Lu2B2O4SeS [Cm, monoclinic] was studied in DFT-HSE06, where its calculated minimum direct band gap equals 4.309 eV.
Within DD-PBE0, LaTiTaO6 [P-31c, trigonal] ((0001)-plane biaxial strain: -0.5%) is found to have a calculated minimum direct band gap of 5.761 eV.
Within DD-r2SCANH, ordered Ba0.25Ca0.75O [Cmmm, orthorhombic] (constrained to the BaSr3O4 lattice) is found to have a calculated minimum direct band gap of 5.537 eV.
Within DD-PBE0, AlSb (+1.5% biaxial strain in (110), no Poisson relaxation) is found to have a calculated minimum direct band gap of 1.686 eV. When unstrained AlSb (zincblende, F-43m) is measured, the smallest direct gap is 2.3 eV (0 K, at zone centre).
B7P2As3Sb2 [R3m, rhombohedral] was studied in PBEsol0, where its calculated minimum direct band gap equals 2.845 eV.
ordered Mg0.5Cd0.5S [P-4m2, tetragonal] was studied in DFT-HSE06, where its calculated minimum direct band gap equals 3.013 eV.
Within HISS+SOC, chalcopyrite MgGeP2 is found to have a calculated minimum direct band gap of 2.351 eV. Experiment gives MgGeP2 (sphalerite, F-43m) a band gap of 2.0 eV.
Within DFT-HSE06, ordered MgS0.5Se0.25Te0.25 [I-42m, tetragonal] is found to have a calculated minimum direct band gap of 3.181 eV.
ordered Mg0.25Zn0.75O [P-43m, cubic] (uniaxially strained by -1.5% along [001]) was studied in WC, where its calculated minimum direct band gap equals 1.340 eV. As measured, Mg0.25Zn0.75O (alloy, wurtzite, P63mc) has a band gap of 3.8 eV (film, 300 K, optical absorption).
BSeCl [Amm2] (+1% uniaxial strain along [010]) was studied in HISS, where its calculated minimum direct band gap equals 3.356 eV.
Tl2HgSiSe4 [I-42m, tetragonal] was studied in DD-RSH-CAM, where its calculated minimum direct band gap equals 1.672 eV.
Within WC, alpha-B [R-3m, rhombohedral] (at p = 10 GPa) is found to have a calculated minimum direct band gap of 1.609 eV. In experiments on B (amorphous), the smallest direct gap is 1.38 eV (film, from spectral dependence of imaginary permittivity, optical constants).
Within r2SCAN50, ordered GaP0.75Sb0.25 [P-43m, cubic] is found to have a calculated minimum direct band gap of 3.083 eV.
CaSbO2Cl [P21/m] was studied in DD-r2SCANH+SOC, where its calculated minimum direct band gap equals 6.028 eV.
BaWSe4 [I41/amd] (-2% biaxial strain in the (001) plane) was studied in DD-RSH-CAM, where its calculated minimum direct band gap equals 2.126 eV.
Au2AsPO8 [C2] (+1.2% uniaxial strain along [010]) was studied in DFT-HSE06, where its calculated minimum direct band gap equals 3.615 eV.
Within r2SCANh, BaCa2P2 [P-3m1] (+3% uniaxial strain along [11-20], other dimensions held) is found to have a calculated minimum direct band gap of 2.383 eV, an E(ε) − E(0) of 6.367 meV per atom and a uniaxial stress σ (positive in tension) of 2.158 GPa.
MgCuAs [P63/mmc, hexagonal] was studied in DFT-HSE06 (remark: doubtful), where its calculated minimum direct band gap equals 0.370 eV.
Within DFT-r2SCAN, ordered Mg0.4Zn0.6O [R3m, rhombohedral] is found to have a calculated minimum direct band gap of 1.777 eV. In the lab, Mg0.4Zn0.6O (alloy, wurtzite, P63mc) shows an optical gap of 4.35 eV (film, 298 K, approximate, excitonic absorption edge, barrier layers, optical transmittance).
Within HISS, BaY2ZnSe5 [I4/mcm, tetragonal] (constrained to the BaLa2ZnSe5 lattice) is found to have a calculated minimum direct band gap of 1.915 eV.
InAl2As3 [Pmn21, orthorhombic] was studied in DFT (LDA), where its calculated minimum direct band gap equals 0.817 eV.
trigonal Se ((0001)-plane biaxial strain: -1%) was studied in DFT (LDA) (remark: doubtful: it relaxed to a cell whose proportions differ from the given one's by over 8%), where its calculated minimum direct band gap equals 0.132 eV. Measurements on unstrained Se (P3221) find a smallest direct gap of 1.95 eV (at an unstated temperature).
Na2Bi2O2SSe [P4mm, tetragonal] (uniaxially strained by -0.75% along [001]) was studied in DD-RSH-CAM, where its calculated minimum direct band gap equals 2.331 eV.
Within MS2, NaSbSSe [R3m, rhombohedral] is found to have a calculated minimum direct band gap of 1.250 eV.